{"formula": "SrLi2AlSe4", "sg": "I222, No. 23", "xc": "SevenNet-0 (machine-learned potential)", "remark": "doubtful: it relaxed to a cell whose proportions differ from the given one's by over 8%", "volume [Å³ per atom]": 24.9}
{"formula": "NiPdSi2", "sg": "P4mm", "xc": "SevenNet-0 (machine-learned potential)", "volume [Å³ per atom]": 13.1}
{"formula": "Ba2Pd6GaAl", "sg": "R-3, No. 148", "xc": "GGA-PBEsol", "volume [Å³ per atom]": 20.8}
{"formula": "Al5N2AsSb2", "sg": "Imm2, No. 44", "xc": "r²SCAN", "volume [Å³ per atom]": 17.3}
{"formula": "Ca3Zn11", "sg": "Immm", "xc": "HSE", "volume [Å³ per atom]": 19.0}
{"formula": "Sc2Zr2Ag", "sg": "I4/mmm", "xc": "r²SCAN", "volume [Å³ per atom]": 22.1}
{"formula": "Mg2SeI2", "sg": "R-3m, No. 166", "xc": "HSE06+D3", "volume [Å³ per atom]": 28.5}
{"formula": "strontium metaniobate", "sg": "P-31m, No. 162", "experiment": "SrNb2O6 (P21/c): volume = 13.18 Å³/atom (diffraction)", "xc": "HSE", "volume [Å³ per atom]": 14.4}
{"formula": "Ti4Ru5Sn", "sg": "P4/mmm, No. 123", "xc": "r²SCAN", "volume [Å³ per atom]": 14.8}
{"formula": "BaAu3Si", "sg": "P4/nmm, No. 129", "xc": "PET-MAD-S 1.6 (machine-learned potential)", "volume [Å³ per atom]": 22.9}
{"formula": "NaCN4H3O", "sg": "Pmma, No. 51", "experiment": "volume = 10.64 Å³/atom (diffraction)", "xc": "PET-MAD-S 1.6+D3(BJ) (machine-learned potential)", "volume [Å³ per atom]": 10.1}
{"formula": "barium metasilicate", "sg": "P2_12_12_1, No. 19", "xc": "r²SCAN", "volume [Å³ per atom]": 16.1}
{"formula": "Nb4SbSe8", "sg": "F-43m, No. 216", "xc": "r²SCAN", "volume [Å³ per atom]": 23.6}
{"formula": "BaMgAu2", "sg": "R-3m", "xc": "GGA-PBEsol", "volume [Å³ per atom]": 26.0}
{"formula": "IrRh3", "sg": "Pmmm, No. 47", "xc": "LDA", "volume [Å³ per atom]": 13.4}
{"formula": "Cs2YbBr3Cl", "sg": "Immm, No. 71", "xc": "PET-OMat-S (machine-learned potential)", "volume [Å³ per atom]": 39.1}
{"formula": "OsFeP2", "sg": "Pmc2_1, No. 26", "xc": "SevenNet-0 (machine-learned potential)", "remark": "doubtful: it relaxed to a cell whose proportions differ from the given one's by over 8%", "volume [Å³ per atom]": 12.5}
{"formula": "VMn", "sg": "Pm-3m", "experiment": "volume = 12.19 Å³/atom (diffraction)", "xc": "GGA-PBEsol", "volume [Å³ per atom]": 11.4}
{"formula": "K3ScF6", "sg": "C2/m, No. 12", "xc": "r²SCAN", "volume [Å³ per atom]": 17.3}
{"formula": "Ca4YIn5", "sg": "P4/mmm, No. 123", "xc": "GGA-PBEsol", "volume [Å³ per atom]": 26.9}
{"formula": "Ti3Se", "sg": "I-4, No. 82", "xc": "r²SCAN+SOC", "volume [Å³ per atom]": 16.2}
{"formula": "AgCu4", "sg": "P4/nmm", "xc": "EAM (force field)", "volume [Å³ per atom]": 12.9}
{"formula": "bismuth antimonate", "sg": "I4_1/a, No. 88", "experiment": "BiSbO4 (C2/c): volume = 12.86 Å³/atom (293 K, diffraction)", "xc": "MACE-MPA-0+D3(BJ) (machine-learned potential)", "volume [Å³ per atom]": 13.7}
{"formula": "Pb5Se2Te3", "sg": "I4/mmm", "xc": "r²SCAN", "volume [Å³ per atom]": 32.8}